Simulation summary

Al1 Au2 Ba1 Ga1 (space group P21/m) (2 + 2 superlattice) was studied in OFR2, where its calculated electronic band gap equals 0.00 eV.

Within rVV10, a two-dimensional crystal of B1 Se1 (two layers, turned 180°, Se over a hollow) (remark: doubtful: the cell may not be fully relaxed) is found to have a calculated electronic band gap of 2.23 eV.

Gd1 Ge1 Si1 Zn2 (space group P4/mmm) (1 + 1 superlattice) was studied in MACE-MPA-0 (machine-learned potential), where its average volume per atom equals 18.4 Å³ per atom.

ordered AgIn0.5Ga0.5O2 (space group P2/c) (2 + 2 superlattice) was studied in HSE06 hybrid DFT, where its effective mass of electrons equals 0.33 m₀.

AgCuAuInBi2 (space group Pm) (2 + 2 superlattice) was studied in r2SCAN meta-GGA, where its enthalpy of formation equals 0.04 eV per atom.

Experiment gives Pd1 Sb1 Yb1 (F-43m) a volume of 22.58 Å³/atom (diffraction). Pd1 Sb1 Yb1 (space group F-43m) was studied in HISS, where its average volume per atom equals 24.4 Å³ per atom.

Within PET-OMat-S (machine-learned potential), YZrNi2Al (space group Imm2) is found to have an average volume per atom of 17.4 Å³ per atom.

Within r2SCAN meta-GGA, Ga2 V1 Zn1 (space group I-4m2) is found to have an average DOS within approximately ±0.4 eV of the Fermi level of 0.492 states/eV per atom.

As1 S2 Sb1 Sc4 (space group R-3m) (2 + 2 superlattice) was studied in optB88-vdW (remark: doubtful: it includes the strain energy of another functional's geometry), where its enthalpy of formation equals -1.65 eV per atom.

inverse perovskite Sr3SnO was studied in DFT-LDA (remark: doubtful: it includes the strain energy of another functional's geometry), where its enthalpy of formation equals -1.69 eV per atom.

Within DFT-LDA, Ga2 S1 Se2 (space group I41md) (remark: doubtful: it includes the strain energy of another functional's geometry) is found to have an enthalpy of formation of -0.55 eV per atom.

Co3 Ge2 Pt1 Si2 Zr2 (space group Pm) (2 + 2 superlattice) was studied in DFT-LDA (remark: doubtful: it includes the strain energy of another functional's geometry), where its enthalpy of formation equals -0.78 eV per atom.